DFT results

Within HSE06, Hf1 Sn1 Ti1 (P6̄2m) is found to have a calculated electronic band gap of 0.00 eV. Within r2SCAN+rVV10, Fe1 Ge5 N6 O3 (P1) (two solute atoms near each other) is found to have a total spin magnetic moment of the cell of 8 μB and a largest local magnetic moment (spin contribution) of 3.459 μB. Ag1 Cu2 La8(010) (C2/m) (7.7 Å thick film) was studied in N12, where its near-Fermi-level density of states (DOS, window half-width ≈ 0.2 eV) equals 1.671 states/eV per atom. Within N12, Br4 K2 Sn1(100) (C2/m) (12.4 Å thick film) is found to have a calculated electronic band gap of 2.83 eV. Within r2SCAN, Co1 Ge1 Ni1(101̄0) (P6̄2m) (22.8 Å thick film) is found to have a calculated electronic band gap of 0.00 eV. Al1 Au1(100) (P4/nmm) (10.6 Å thick film) was studied in vdW-DF-cx, where its near-Fermi-level density of states (DOS, window half-width ≈ 0.2 eV) equals 0.320 states/eV per atom. Ni4Cu5 (I4/mmm) was studied in PET-OMat-S (machine-learned potential), where its K_0 equals 171 GPa. Cs1 H6 Li2 N3 (Cmcm) was studied in vdW-DF, where its calculated max. energy gap near E_F equals 2.474 eV and its calculated energy of the lowest unoccupied state relative to the highest occupied state equals 2.474 eV. Within r2SCAN+D4, a C_N center (site 1 of 2) in Al1 As4 Ga5 N2 (Cm) (1 in every 6 substituted) is found to have a substitutional energy of 1.68 eV. Al4 Cu2 Ni1 Pt1 (P4/mmm) was studied in HSE06, where its K_0 equals 156 GPa. A neutral Se_S center (site 2 of 4) in a sheet of Hf5 S8 Se2 (30 atoms per supercell, pure elements as reference) was studied in r2SCAN, where its E_f equals 0.44 eV. A Mg_Al center in Al1 C3 Nb4 (P6₃/mmc) (dopant: Mg, 25%) was studied in r2SCAN, where its lattice constant a equals 3.145 Å, its lattice parameter c equals 24.48 Å, its average of the 12 shortest interatomic distances from the doping site equals 3.119 Å and its change in cell volume per atom equals 1.077 %. Within PBEsol, a neutral Rh_Pt center in Pt1 Rh1 Si2 Y1 (I4̄m2) (cell size N_atoms = 25) is found to have a near-Fermi-level density of states (DOS, window half-width ≈ 0.4 eV) of 0.483 states/eV per atom. Within PBEsol, Mg substituting for Al in MoSi2-type Au2Al (I4/mmm) (1 in 9) is found to have a near-Fermi-level density of states (DOS, window half-width ≈ 0.4 eV) of 0.241 states/eV per atom. A sheet of BSe (R-3m) (2 layers) was studied in HSE12, where its calculated E_g^dir equals 4.294 eV. Within PBEsol, a Cr_Mn center in Hf3 Ir1 Mn2 (P4/mmm) (1 in every 8 substituted) is found to have a substitutional energy of 0.67 eV. Ag2 Al1 B1 Se4(100) (I4̄) (8.6 Å thick film) was studied in HSE03, where its electron affinity (EA) equals 4.32 eV. A neutral Zn_Ag center in Ag1 Au2 Mg2 Sc2 Zn1 (P4̄m2) (cell size N_atoms = 32) was studied in SOGGA11, where its near-Fermi-level density of states (DOS, window half-width ≈ 0.4 eV) equals 0.506 states/eV per atom. α-La₂W₂O₉ was studied in GAM (remark: doubtful: it includes the strain energy of another functional's geometry), where its E_f equals -2.39 eV/atom. When it is measured, the formation enthalpy is -3707 kJ/mol. Within HSE06, CaIrO3-type MgGeO₃ is found to have an atomic volume of 9.1 Å^3/atom. In the lab, MgGeO3 (C2/c) shows a volume of 10.88 Å³/atom (293 K, diffraction). Within r2SCAN+D3(BJ), a neutral S vacancy (site 8 of 9) in Hf4ZrS9Te (P3m1) (45-atom cell) is found to have an average outward movement of the atoms coordinating the defect site of 0.331 Å and a largest host-atom relaxation distance of 0.349 Å. Within r2SCAN, Se substituting for N (4-fold site) in K2BC3N3 (Fdd2) (1 in 12) is found to have a total spin magnetic moment of the cell of 1 μB and a largest local magnetic moment (spin contribution) of 0.336 μB. Within r2SCAN, Al9 Mo1 Nb1 Ta1 (Fmm2) is found to have a lattice constant a of 5.400 Å, a lattice parameter b of 8.455 Å and a lattice parameter c of 16.20 Å. Within LDA, Ba4 Ca5 Se3 Te6 (C2) (remark: doubtful) is found to have an electron band mass of 0.36 m0.